DFT results

MACE-MPA-0 (machine-learned potential) predicts that WVO4 [P21/c, no. 14] (remark: without LO-TO splitting) has a maximum zone-center phonon frequency (no LO-TO splitting) of 647 cm-1.

PET-OMat-S (machine-learned potential) predicts that BaMg2Bi2 [P-3m1, no. 164] (uniaxially strained by -1.2% along [0001]) (remark: without LO-TO splitting) has a maximum zone-center phonon frequency (no LO-TO splitting) of 222 cm-1.

MEAM (force field) predicts that TiV2 [Fd-3m] (-0.75% uniaxial strain along [111]) has an atomic volume of 14.9 A^3/atom.

MACE-MPA-0 (machine-learned potential) predicts that TiTaS4 [Cmmm] (remark: without LO-TO splitting) has a maximum zone-center phonon frequency (no LO-TO splitting) of 380 cm-1.

PBEsol predicts that Cu2S [Fm-3m] has an atomic volume of 13.7 A^3/atom. In the lab, Cu2S (P43212) shows a volume of 15.02 Å³/atom (diffraction).

r²SCAN gives Ge2Si [I-4m2, no. 119] ((001)-plane biaxial strain: +2%) an energy difference ΔE with respect to the unstrained lattice of 7.768 meV per atom and an average in-plane normal stress (+ tensile, − compressive) of 2.912 GPa.

PBE+D3(BJ) predicts that Mo3TiSe8 [Pmm2, no. 25] has an electronic DOS in a window of about ±0.4 eV centered on the Fermi energy of 0.348 states/eV per atom.

LDA predicts that ordered W0.5Mo0.5O2 [Cm, no. 8] (at 2 GPa) has a hole effective mass mh* harmonically averaged over directions of 0.429 m₀.

MACE-MPA-0 (machine-learned potential) gives CoZn2Te3 [Imm2, no. 44] a bulk elastic modulus of 43 GPa.

PBE+U gives Li3IrMn2O6 [C2/m] a magnetic moment of 0.67 μ_B/atom.

PBE predicts that K2Br3 [R-3c] has an electronic DOS in a window of about ±0.2 eV centered on the Fermi energy of 1.046 states/eV per atom.

HSE06 predicts that GaAlNP [P3m1, no. 156] ((0001) biaxial strain, ε∥ = +2%, ε⊥ = 0) has a calculated band gap Eg of 0.17 eV.